DFT results

compound	symmetry	method	remark	result	lab value
Ni	-	DFT-PBEsol	-	elastic constant C12 183.8 GPa; elastic constant C44 147.8 GPa; largest spin moment on one atom 0.606 μB	C12 = 154.9 GPa (single crystal, 300 K), C44 = 118.5 GPa (single crystal, magnetically saturated), ordered moment = 0.6 μB (fcc, for Ni, 0 K, neutron diffraction)
face-centered cubic Co	-	DFT-PBE	-	elastic constant C12 172.6 GPa; elastic constant C44 144.5 GPa; largest spin moment on one atom 1.669 μB; Poisson's ratio (Hill average) 0.295; longitudinal speed of sound in a polycrystal 6.205 km/s; transverse speed of sound in a polycrystal 3.348 km/s	C12 = 160 GPa (298 K), C44 = 92 GPa (298 K), Poisson's ratio = 0.337 (β (fcc), 298 K); Co (cubic close-packed (fcc), nanocrystalline, Fm-3m): ordered moment = 1.8 μB (film, 21.6 nm, for Co, 300 K, SQUID magnetometry); Co (hcp, P63/mmc): longitudinal speed of sound = 5798 m/s (polycrystal), transverse speed of sound = 3037 m/s (polycrystal)
fcc Fe	Fm3̄m, no. 225	DFT-PBE	not the ground state	elastic constant C12 148.8 GPa; elastic constant C44 181.1 GPa; largest spin moment on one atom 1.030 μB	C12 = 122 GPa (fcc, 1428 K), C44 = 77 GPa (fcc, 1428 K), ordered moment = 0.7 μB (γ, for Fe, neutron diffraction)